Calculated properties

PbCdTe2 (R-3m) | PET-MAD-S 1.6 (machine-learned potential) | lowest optical phonon at the zone centre (negative if imaginary): 29.41 cm⁻¹
Li2NbSbO6 (R3) | optB88-vdW | volume: 11.4 Å³ per atom
Ca1 O6 Sr1 Ti2 (I-42m), (001)-plane biaxial strain: -1.6% | DFT-PBEsol (remark: doubtful) | mean electron mass: 0.84 electron masses
Ga3PAs2 (P3m1), +0.5% biaxial strain in the (0001) plane | PET-MAD-S 1.6 (machine-learned potential) (remark: without LO-TO splitting) | top optical phonon: 347 cm⁻¹
Ba2 Hf1 O6 Pb1 (P4/mmm) | WC | mean electron mass: 0.25 electron masses
NaNbO3 (R3m) | DFT-PBE | lowest optical phonon at the zone centre (negative if imaginary): 90.38 cm⁻¹ | mean electronic relative permittivity: 5.127
ordered GaAs$_{0.5}$Sb$_{0.5}$ (P3m1), keeping the Al$_{2}$AsSb lattice | PET-MAD-S 1.6 (machine-learned potential) | lowest optical phonon at the zone centre (negative if imaginary): 57.43 cm⁻¹
Hf1 O6 Sr2 Zr1 (P4/mmm) | DFT-PBEsol | volume: 13.9 Å³ per atom
lautite (CuAsS) (Pnma), (001)-plane biaxial strain: -1% | PET-OMAD-S (machine-learned potential) | volume: 18.8 Å³ per atom [experiment: unstrained CuAsS (Pnma): volume 19.35 Å³/atom (298 K, diffraction)]
Al5 N6 Y1 (P-3m1) | DFT (LDA) | volume: 9.1 Å³ per atom
Si1 Ta1 (I-4m2) | DFT-PBEsol | energy of formation: 0.10 eV per atom
O5 Ti1 W1 (Pmn2$_{1}$) | DFT-PBE | density: 5.458 g/cm³ | mean distance to the nearest neighbour: 1.817 Å | lattice constant a: 3.814 Å | lattice constant b: 3.918 Å | lattice constant c: 12.69 Å | mean distance from the Ti site to its 5 nearest neighbours: 1.981 Å
Ag1 Mn6 N2 Zn1 (P4/mmm) | MACE-MPA-0 (machine-learned potential) | shear modulus (Hill average): 73.19 GPa | Young's modulus (Hill average): 183.6 GPa | elastic constant C11: 209.0 GPa | elastic constant C12: 76.83 GPa | elastic constant C13: 82.84 GPa | elastic constant C33: 217.7 GPa
Ge1 Hf1 O8 Si2 (P3m1) | DFT-r2SCAN | mean electron mass: 0.62 electron masses
Hf1 Pt1 Si1 (F-43m), +2% biaxial (110) strain at constant perpendicular cell length | DFT-PBE | mean distance to the nearest neighbour: 2.660 Å | shortest distance from Hf to its first shell of neighbours: 2.669 Å | longest distance from Hf to its first shell of neighbours: 2.681 Å
GeSb2Se4, sheet | MACE-MPA-0 (machine-learned potential) | energy of formation: -0.24 eV per atom
NiCuAl2 (P4/mmm), -0.5% biaxial strain in the (100) plane | DFT-PBEsol (remark: without LO-TO splitting) | top optical phonon: 361 cm⁻¹
Hf1 Pt3 Se8, sheet, +0.8% equibiaxial in-plane strain | DFT-PBEsol | calculated band gap: 0.65 eV
LuNbO4 (P-4m2) | DFT-r2SCAN | hole mass (harmonic mean over directions): 1.486 m_e
Te2 W1, sheet | DFT-PBEsol | ionization potential: 4.76 eV
Au1 Ni1 (P4/mmm), ferromagnetic (100) sheets with alternating magnetization | DFT-PBE | largest spin moment on one atom: 0.000 μB | energy relative to the ferromagnetic start: 0.52 meV per Ni atom
Hf1 S1 Se1 (P3m1), uniaxially strained by -3% along [0001] | GW (G0W0 from PBE) | calculated band gap: 1.23 eV
Co1 Ge1 Pt1 Si1 (P2$_{1}$/m) | DFT-r2SCAN | density of states within about 0.2 eV of the Fermi level: 0.186 states/eV per atom
In2SeS (Pmn21) | LAK | volume: 29.2 Å³ per atom